First-principles data

Calculations on SnZnLu (P6_3/mmc) with MACE-MPA-0 (machine-learned potential) yield a heat of formation of -0.44 eV per atom.
With DFT-r2SCAN, we obtain for CaPtPdGe2 (I-4m2) (on the lattice of CaCoPdGe2) a bulk modulus K of 136 GPa.
With PBEsol+D3(BJ), we obtain for BaSiN2 (I-42d) a lowest Γ-point phonon frequency excluding acoustic modes (imaginary reported as negative) of 87.74 cm^-1.
Calculations on GaRuMn2 (P4/mmm) (P = 2 GPa) with SCAN yield an average DOS within approximately ±0.4 eV of the Fermi level of 0.497 states/eV per atom and a maximum site-projected spin moment of 3.588 Bohr magnetons.
With PET-OMAD-S (machine-learned potential), we obtain for D024 Pt3Ti a cell volume per atom of 14.8 Å3/atom. In the lab, Pt3Ti (P-3m1) shows a volume of 14.61 Å³/atom (diffraction).
With DFT-HSE06, we obtain for ZnCd2PbSe4 (Cm) (+1.6% (010) biaxial strain, out-of-plane dimension fixed) a computed minimum vertical band gap of 1.873 eV, an energy difference ΔE with respect to the unstrained lattice of 4.091 meV/atom and a direction-averaged in-plane stress σ_ip (positive for tension) of 1.423 GPa.
With DFT-HSE06, we obtain for Y4CaSrO8 (F-43m) an isotropic Poisson ratio (VRH) of 0.324, a longitudinal sound velocity v_l (polycrystalline) of 6.364 km/s, a transverse elastic wave velocity in the polycrystal of 3.246 km/s and an elastic Debye temperature θ_D of 428.1 K.
With DFT-PBEsol, we obtain for GaScY6N8 (P2/m) (biaxial ε_∥ = +3%, (001) plane) a cell volume per atom of 13.9 Å3/atom.